Calculated properties

alpha-NbPd3, Zn(Pd) (site 2 of 2), 1 in 27
functional: hybrid DFT (HSE06)
substitution energy: 0.50 eV

Ir3Si5Y2 (space group C2/c), Al(Si) (site 1 of 3), 1 in 20
functional: optB88-vdW
remark: doubtful: it includes the strain energy of another functional's geometry
substitution energy: -0.04 eV

C2N2Nb3Zr (space group P4/mmm), Pb(Zr), 1 in 4
functional: DFT (r2SCAN)
lattice constant a: 3.195 Å
lattice constant c: 9.102 Å
mean distance from the doped site to its 6 nearest neighbours: 2.361 Å
change in volume per atom: 2.341 %

InTi3 (space group Pmmn)
functional: DFT (r2SCAN)
theoretical band gap: 0.00 eV

Ag3CuIn3 (space group P63/mmc), (10-11) surface, 7.6 Å film
functional: hybrid DFT (HSE06)
density of states within about 0.2 eV of the Fermi level: 0.390 states/eV per atom

chalcopyrite silver gallium sulfide
functional: vdW-DF2
theoretical widest gap near the Fermi level: 1.119 eV
theoretical gap between filled and empty levels: 1.119 eV
expt.: band gap = 2.7 eV (77 K, photoluminescence excitation)

Al4PtRh3 (space group P4/mmm), (1 1 0) face, 10.4 Å film
functional: r2SCAN+SOC
density of states within about 0.2 eV of the Fermi level: 0.360 states/eV per atom

LaCuPdSb2 (space group P4/nmm), neutral B interstitial, 40-atom cell
functional: DFT (r2SCAN)
density of states within about 0.4 eV of the Fermi level: 0.332 states/eV per atom

CsCl-type RuTi, Pb(Ru), 25% Pb
functional: vdW-DF-cx
density of states within about 0.4 eV of the Fermi level: 0.890 states/eV per atom

FeNi4, (100) slab, about 7 Å thick ({211} on the underlying cubic axes), with Co for the outermost Ni
functional: DFT-PBEsol
work function: 4.72 eV

GaTi6Zn (space group Pm-3), Ge(Ga), 1 in 4
functional: r2SCAN+SOC
density of states within about 0.4 eV of the Fermi level: 1.105 states/eV per atom

InPd2Zr, (110) slab, about 9 Å thick
functional: v2-sregTM
work function: 4.03 eV

AgBi2Pt (space group P-3m1), (10-10) face, 7.7 Å film
functional: optB88-vdW
density of states within about 0.2 eV of the Fermi level: 0.471 states/eV per atom

SnTaTi, (001) slab, about 7 Å thick, with Pb for the outermost Sn
functional: DFT (LDA)
work function: 4.02 eV

CaTiO3 (space group Imma), P substituting for O (4-fold site), 1 in 24
functional: hybrid DFT (HSE06)
theoretical widest gap near the Fermi level: 1.562 eV
theoretical gap between filled and empty levels: 1.562 eV
net spin moment of the cell: 1 μB
largest spin moment on one atom: 0.432 μB
expt.: undoped CaTiO3 (Pnma): band gap = 3.4 eV

InPd2Y2 (space group P4/mbm), (1 0 0) face, 7.7 Å film
functional: MS-B86bl
remark: doubtful
density of states within about 0.2 eV of the Fermi level: 0.633 states/eV per atom